Computed values

crystal	symmetry	system	method	remark	result	experiment
LaY2	P-6m2	-	DFT (PBEsol)	-	mean density of states in a window of roughly ±0.2 eV centred on EF 1.820 states/eV per atom	-
ε-InSe	-	2D form, layer number N = 1	r²SCAN+rVV10	doubtful: it includes the strain energy of another functional's geometry	E_f -0.6 eV atom⁻¹	-
Ru2CoNi	Pmmm, no. 47	(110) surface plane, t_film = 4.2 Å	DFT (PBEsol)	-	electron work function 5.2 eV	-
Mg3Cd5S8	Pm, no. 6	-	DFT (LDA)	-	average volume per atom 23 A^3/atom	-
Ta3NbW4	Pmmm, no. 47	-	DFT (PBEsol)	-	E_f -0.1 eV atom⁻¹	-
beta-pyrochlore CsOs2O6	-	-	DFT (PBEsol)	doubtful: the average over energy may be far from the value at the Fermi level itself, and can even change the other way	mean density of states in a window of roughly ±0.4 eV centred on EF 0.616 states/eV per atom	-
Ag2SiTeO6	R3	-	DFT (LDA)	-	lattice parameter along the a axis 4.967 Å; lattice parameter c 16.59 Å	-
CoAl6	R-3m	Ga substituting for Al (site 1 of 3), 1 in 24	MACE-MPA-0 (machine-learned potential)	-	substitution energy E_sub 0.2 eV	-
Ga5AlP6	Pm, no. 6	neutral interstitial Ga, 24-atom supercell, referenced to the pure elements	DFT (PBE)	doubtful: it includes the strain energy of another functional's geometry	defect formation enthalpy ΔHf 4.1 eV	-
Mn3CoB4	Pm, no. 6	-	DFT (PBEsol)	-	mass per unit volume 6.980 g cm⁻³; mean nearest-neighbour (NN) spacing 1.967 Å; lattice parameter along the a axis 4.021 Å; b-axis length 2.991 Å; lattice parameter c 5.280 Å; conventional unit-cell parameter β 90.33 degrees	-
TaW	Cmmm, no. 65	Fe incorporated on the W sublattice, 12.5% Fe substitution	DFT (PBEsol)	-	lattice parameter along the a axis 3.188 Å; b-axis length 4.550 Å; lattice parameter c 4.473 Å; average distance from the dopant site to its 8 nearest neighbors 2.744 Å; ΔV/V (per-atom volumes) -1.827 %	-
HfSnS2Se2	P2/m, no. 10	-	PBE+D3(BJ)	-	lattice parameter along the a axis 5.927 Å; b-axis length 3.690 Å; lattice parameter c 6.545 Å; mass per unit volume 6.032 g cm⁻³; mean nearest-neighbour (NN) spacing 2.610 Å; conventional unit-cell parameter β 93.24 degrees	-
PtPd4	R-3m, no. 166	neutral Pd vacancy (next to 12 Pd), Pd-rich limit, 35-atom supercell	PET-MAD-S 1.6 (machine-learned potential)	-	defect formation enthalpy ΔHf 1.5 eV	-
anti-CdI2-type Ti2O	-	(10-10) surface plane, t_film = 12.8 Å	DFT (PBEsol)	-	electron work function 3.7 eV	-
AsSbS3	C2/m, no. 12	-	rVV10	-	calculated max. energy gap near EF 0.617 eV; calculated highest occupied to lowest unoccupied eigenvalue gap 0.617 eV	AsSbS3 (amorphous): optical gap 1.93 eV (film, 298 K, indirect allowed Tauc fit, as-prepared, optical transmission)
rock-salt SrTe	Fm-3m	(110) surface, 7.0 Å film	vdW-DF	-	EA 2.4 eV	SrTe (Fm-3m): electron affinity 2.4 eV (temperature dependence of conductivity and thermionic emission)
Mg2AsI	P3m1, no. 156	Te incorporated on the I sublattice, with 25% tellurium and -0.75% equibiaxial strain parallel to (0001) in the ordered crystal's frame	PBEsol+D3	-	calculated max. energy gap near EF 1.352 eV; calculated highest occupied to lowest unoccupied eigenvalue gap 0.000 eV	-
orthorhombic Bi2Se3	-	-	r²SCAN+D4	-	calculated band-gap energy 1.3 eV	Bi2Se3 (tetradymite, R-3m): band gap 0.27 eV (298 K)
B20 MnSi	-	(001) surface plane, t_film = 6.8 Å	PW91	-	mean density of states in a window of roughly ±0.2 eV centred on EF 0.592 states/eV per atom; spin polarization near the Fermi level -34.97 %; highest spin moment of any atom 2.735 μB	-
MgBrI	P3m1, no. 156	2D form, 2-layer	DFT (LDA)	-	energy of cleavage 0.1 J/m²	-
Zr3TiO8	I-42m, no. 121	neutral H in an interstitial position, 24-atom supercell, referenced to the pure elements	DFT (PBE)	doubtful: it includes the strain energy of another functional's geometry	defect formation enthalpy ΔHf 2.1 eV	-
LuSi2NbO8	I-4m2, no. 119	-	SevenNet-l3i5 (machine-learned potential)	-	elastic constant C44 85.26 GPa; ν (Hill average) 0.316; polycrystalline longitudinal elastic wave velocity vl 7.711 km s⁻¹; polycrystalline transverse sound velocity 4.003 km s⁻¹; elastic-constant Debye temperature TD 598.0 K	-
Li2AgIn	F-43m, no. 216	neutral antisite Li on the In sublattice, supercell size: 32 atoms	DFT (r2SCAN)	-	average outward relaxation of the first-neighbor shell around the defect -0.035 Å; displacement d_max of the most displaced host atom 0.083 Å	-
CuGaOS	P3m1	(11-20) surface, 6.9 Å film	revPBE	doubtful: it includes the strain energy of another functional's geometry	surface formation energy -0.2 J/m²	-